First-principles data

HSE06 run on monoclinic Mg₄TeS₃ (Cm) finished: mean distance from Te to its 4 nearest neighbours = 2.706 Å, mean distance from S to its 4 nearest neighbours = 2.488 Å
HSE12s run on Pd5Sn (C2/m), +3% biaxial strain in the (010) plane, other dimensions held finished: calculated band gap = 0.00 eV
HSEsol run on tetragonal CuIr₂Pt (P4/mmm) finished: elastic constant C44 = 179.2 GPa, Poisson's ratio (Hill average) = 0.316, longitudinal speed of sound in a polycrystal = 4.850 km/s, transverse speed of sound in a polycrystal = 2.518 km/s, elastic Debye temperature = 352.7 K
OFR2 run on Lu2Si2O7 (Fd-3m) finished: calculated band gap = 5.17 eV; vs experiment: Lu2Si2O7 (C2/m): optical gap 7.15 eV (10 K, exciton peak in synchrotron VUV luminescence excitation)
LDA run on cubic Y₃MgC (Pm3̄m) finished: density of states within about 0.2 eV of the Fermi level = 1.410 states/eV per atom
r²SCAN+rVV10 run on rhombohedral InSbGeTe₄ (R3m) finished: lattice constant a = 4.252 Å, lattice constant c = 40.66 Å, density = 6.412 g/cm³, mean distance to the nearest neighbour = 2.944 Å, shortest distance from Sb to its first shell of neighbours = 2.981 Å, longest distance from Sb to its first shell of neighbours = 3.199 Å; vs experiment: InSbGeTe4 (trigonal): density 6.4722 g/cm³ (X-ray density from lattice parameters)
r2SCAN run on rhombohedral InAl₃Mg₂Se₈ (R3̄m) finished: highest zone-centre vibration of the computed cell = 351.8 cm⁻¹, energy of mixing from MgAl2Se4 and MgIn2Se4 in the Fd-3m structure = 10.36 meV/atom
r²SCAN+rVV10 run on trigonal PtPbZrS₆ (P3m1) finished: mean electron effective mass = 0.57 m_e
WC run on wurtzite indium phosphide, under uniaxial strain of -0.75% in the [11̄00] direction finished: volume = 25.2 Å³/atom; vs experiment: unstrained InP (F-43m): volume 25.27 Å³/atom (diffraction)
r2SCAN run on TiTa2Mn (P4/mmm) (remark: without LO-TO splitting) finished: highest zone-center phonon frequency = 277 cm-1
r2SCAN run on MgScNO (P4/mmm), at 3 GPa finished: volume = 10.4 Å³/atom
ωB97X run on rhombohedral Ge₅SSe₂Te₂ (R3m) (remark: doubtful: the k-mesh, or the interpolation on it, may be too coarse) finished: calculated band gap = 5.85 eV
r2SCAN run on tetragonal AlCuCa (I4/mmm) finished: resistivity times mean free path, ρλ (along c) = 132.4 10⁻¹⁶ Ω m², energy relative to the P-62m structure = -19.62 meV/atom
HSE06+D3(BJ) run on rhombohedral GaIn₃Te₄ (R3m) finished: bulk modulus = 30 GPa
PBEsol run on Ti3Te (Cmcm) finished: lowest optical phonon at the zone centre (negative if imaginary) = 42.78 cm⁻¹
HSE06+BSE run on tetragonal zircon BiVO4 (I41/amd), +1.6% biaxial strain in the (001) plane finished: binding energy of the lowest direct exciton = 0.631 eV, energy of the lowest bright exciton = 3.384 eV, refractive index at 589 nm with excitons = 2.432; vs experiment: unstrained BiVO4 (phase not stated): refractive index 2.45 (at 670 nm, mean index)